rhodium sesquisulfide (Rh<sub>2</sub>S<sub>3</sub>) in #60, structure relaxed at the r²SCAN level by TASK => calculated electronic band gap 0.47 eV [experiment: band gap = 0.8 eV (300 K, thermal activation)]
In<sub>3</sub>CuK<sub>2</sub>Se<sub>6</sub> in #15 by r2SCANh => calculated electronic band gap 1.79 eV